| formula | space group | case | experiment | functional | remark | mean atomic volume [A^3/atom] |
|---|---|---|---|---|---|---|
| trigonal Ga2TeS | P-3m1 | -0.8% strain applied along the [1-100] axis | - | r2SCAN+D3(BJ) | - | 26 |
| anatase-type zirconia | - | - | ZrO2 (P21/c): volume = 11.72 Å³/atom (diffraction) | PBEsol | - | 14 |
| monoclinic HfZr3N4 (hafnium zirconium nitride) | C2/m | +1.5% strain applied along the [100] axis | - | PBEsol | - | 12 |
| orthorhombic KPrCdSe3 (potassium praseodymium cadmium selenide) | Cmcm | - | - | PBEsol | - | 29 |
| rhombohedral intermetallic Ta6Al7 | R-3m | - | - | PBEsol | - | 16 |
| monoclinic Cd6S2SeTe3 | Cm | -2% isotropic strain within the (001) plane | - | PET-OMAD-S+D3(BJ) (machine-learned potential) | - | 28 |
| trigonal TaW3SSe7 | P3m1 | - | - | GFN1-xTB (tight binding) | - | 18 |
| MoRu3Si2 | P4/mmm | - | - | LDA | - | 13 |
| rhombohedral Al6MoO12 (aluminum molybdenum oxide) | R-3 | - | - | PBEsol | - | 9 |
| rhombohedral CrAs2Se6 | R3 | - | - | rev-vdW-DF2 | - | 26 |
| tetragonal SrZn4Ge3 (strontium zinc germanide) | P4/mmm | - | - | HSE06 | - | 20 |
| orthorhombic intermetallic V6MnCo | Cmmm | +1.5% isotropic strain within the (010) plane | - | PBEsol | - | 12 |
| tetragonal LaTaO4 (lanthanum tantalate) | I4_1/amd | - | LaTaO4 (Cmc21): volume = 13.72 Å³/atom (diffraction) | MACE-MPA-0 (machine-learned potential) | - | 17 |
| monoclinic intermetallic Ti8CdCu3 | C2/m | -1.2% strain applied along the [001] axis | - | PBEsol | - | 16 |
| monoclinic KSeO2F (potassium fluoroselenite) | P2_1/m | - | - | PBEsol | - | 18 |
| hexagonal intermetallic HfZrCu2Ga2 | P-6m2 | - | - | HSE06 | - | 16 |
| A15 V3Pd | - | - | volume = 14.07 Å³/atom (diffraction) | OFR2 | - | 13 |
| trigonal TiPt2Se5Te | P3m1 | - | - | rVV10 | - | 23 |
| tetragonal Ba2IrRhSb2F2 | P-4m2 | - | - | PBEsol | - | 22 |
| K2MnS2 | Ibam | - | volume = 27.06 Å³/atom (diffraction) | r2SCAN | - | 27 |
| orthorhombic F (fluorine) | Fmmm | P = 2 GPa | - | LDA | - | 10 |
| monoclinic C4H6N6O3 | C2/c | - | volume = 9.76 Å³/atom (100 K, diffraction) | r2SCAN+D3(BJ) | - | 9 |
| orthorhombic VTa2NiSi4 (vanadium tantalum nickel silicide) | Pmm2 | P = 3 GPa | - | r2SCAN | - | 14 |
| trigonal Hg3Mg5S7Se | P3m1 | - | - | PBEsol | - | 24 |
| monoclinic Cs2CaMn2Te4 (cesium calcium manganese telluride) | C2/m | - | - | r2SCAN | - | 37 |
| trigonal SnCd3STe3 | P3m1 | - | - | HSE06 | - | 34 |
| hexagonal Mn6Bi2P (manganese bismuth phosphide) | P-62m | AFM stacking of FM (0001) layers | - | r2SCAN | doubtful | 18 |
| Rb2PdH6 | Fm-3m | -1% biaxial strain in the (001) plane | - | r2SCAN | - | 17 |
| alpha-cadmium diphosphide | - | P = 1 GPa | CdP2 (Pna21) at ambient pressure: volume = 23.07 Å³/atom (diffraction) | HSE06 | - | 23 |
| tetragonal LaRuGe3 (lanthanum ruthenium germanide) | I4mm | - | - | optB88-vdW | - | 21 |
| monoclinic Zr4SnSe10 (zirconium tin selenide) | C2/m | - | - | r2SCAN+D3(BJ) | - | 26 |
| Au3Ge | P63/mmc | - | - | PBEsol | - | 17 |